Computed values

With PBE, we obtain for Ta4N5 (#87) a crystal density of 12.95 g cm⁻³, a decomposition energy ΔEd (compound minus competing phases) of 27 meV per atom, an E_coh per atom of 7.63 eV/atom and a Fermi-level density of states of 0.17 per eV per atom. Calculations on the W2NiB2 (011) surface (#71) (spin-paired calculation) with r2SCAN yield a surface formation energy of 3.6 J/m². Calculations on AlB2N3 (#189) with r2SCAN yield a high-frequency dielectric constant ε∞ (r2SCAN) of 3.60. Calculations on HfZrBi (#129) with r2SCAN+rVV10 yield an enthalpy of formation of -0.2 eV/atom. Calculations on the WCoP (111) surface (#62) (spin-paired calculation) with r2SCAN yield a WF of 4.6 eV. Calculations on 1.1 µm of AlAs, doped to 1e15 cm⁻³ with band-to-band tunnelling in the simulated diode, from HSE06-matched PBE bands (remark: an upper limit) yield a common logarithm of the tunnelling current at the onset of breakdown of -20 A/cm². Calculations on the Ba2CaPd2 (11-20) surface (#148) with r2SCAN yield a WF of 2.2 eV. With PBE, we obtain for CsOs2P2 (I4/mmm) a crystal density of 8.24 g cm⁻³, an E_coh per atom of 5.27 eV/atom and a Fermi-level density of states of 0.52 per eV per atom. With our DFT code (PBEsol), we obtain for Si: the Si(001) surface with 4 Cl added and 2 Si removed, structure 69d7cc an energy relative to the initial configuration of 0.66 eV. Calculations on BaRhGe3 (#107) with r2SCAN yield a crystal density of 7.17 g cm⁻³, a decomposition energy ΔEd (compound minus competing phases) of 10 meV per atom, an E_coh per atom of 4.41 eV/atom and a Fermi-level density of states of 0.35 per eV per atom. With r2SCAN+rVV10, we obtain for the SrInGeH (11-20) surface (#156) a surface formation energy of 0.9 J/m². With r2SCAN, we obtain for LiYO2 (#62) a V/N of 12 Å³ per atom. Experimentally, LiYO2 (P21/c) has a volume of 12.87 Å³/atom (diffraction). Calculations on Ba4CeO6 (#167) with r2SCAN yield an enthalpy of formation of -3.0 eV/atom. With HSE06, we obtain for WOS2 (#31) a calculated band gap of 1.5 eV. Calculations on K2CuF4 (#64) with r2SCAN yield a V/N of 15 Å³ per atom. Experimentally, it has a volume of 15.85 Å³/atom (diffraction). Calculations on GaAs with 6% AlAs, doped with 10^19 cm⁻³ Zn, grown at 900 °C with anion share 0.66 with HSE (33% exact exchange) defect energies in mass action yield a log10 of the free hole concentration p in cm⁻³ of 19.00 and a chemical-potential supersaturation of -0.564 eV. With PBE, we obtain for Cs2Rh3Pb5 (#166) a calculated band gap of 0.0 eV. With r2SCAN, we obtain for Tl2UO4 (#64) a net magnetization of 0.0 μB/atom. Calculations on Pb2SnClF5 (P4mm) with HSE06+D3 yield a calculated direct gap Eg^dir of 4.26 eV, a crystal density of 7.14 g cm⁻³ and a decomposition energy ΔEd (compound minus competing phases) of 18 meV per atom. Calculations on wulfenite (PbMoO4) (I41/a) with r2SCAN+rVV10 yield a V/N of 15 Å³ per atom. Experiment gives PbMoO4 (I41/a) a volume of 14.88 Å³/atom (diffraction). Calculations on the NV⁻ center in 3C-SiC with 0.53% ¹³C and 10% ²⁹Si under (+2, +2, +2)% strain with VASP (HSE06) and PyCCE yield an a_iso(¹³C) at C1 of 47.3 MHz, a nuclear-spin memory qubits per defect center of 0.972 and a free-induction decay time T2* of 1.59 µs. With r2SCAN, we obtain for MgS (P63/mmc) a V/N of 21 Å³ per atom. As measured, MgS (Fm-3m) has a volume of 17.61 Å³/atom (diffraction). Calculations on the ZnAl2Rh2O7 (10-11) surface (#186) with r2SCAN (remark: may be polar) yield a surface formation energy of 2.2 J/m². With PBE, we obtain for the Ba3Mo4Ru2P6 (001) surface (#139) a surface formation energy of 0.6 J/m². Calculations on MgW2S7 (#5) with DD-r2SCANH with spin-orbit coupling yield a calculated band gap of 3.0 eV. Calculations on SnSe, doped with 10^17.5 cm⁻³ Na, grown at 300 °C with anion share 1 with VASP (PBEsol with hybrid band edges) yield a log10 of the free hole concentration p in cm⁻³ of 18.05, an acceptor level above the valence band maximum of 0.00163 eV, a log₁₀ of the solubility C_sol in cm⁻³ of 19.42 and a chemical-potential supersaturation of -0.380 eV. With r2SCAN+rVV10, we obtain for Th2Co2Bi (#59) a V/N of 23 Å³ per atom. With r2SCAN, we obtain for LaUS2 (#166) a crystal density of 7.65 g cm⁻³, a decomposition energy ΔEd (compound minus competing phases) of 25 meV per atom, an E_coh per atom of 5.90 eV/atom and a Fermi-level density of states of 0.59 per eV per atom. Calculations on SiC: 4H-SiC with 1 C and 1 N added, and 2 Si removed, structure f039b9 with our DFT code (PBEsol) yield an energy relative to the initial configuration of -3.60 eV. Calculations on CsThAu4 (#160) with r2SCAN yield an enthalpy of formation of -0.5 eV/atom. Calculations on WC on 3 nm HfO2 and 0.5 nm SiO2, cap plane with 2 Y, contact plane with 2 Ta with drift-diffusion with the PBEsol/HSE06 barrier yield a transistor threshold voltage VTH of 0.590 V and an areal carrier density in the channel of 1.42 10¹²/cm². Calculations on Sc3Os3GeSi2 (#189) with r2SCAN yield a net magnetization of 0.0 μB/atom.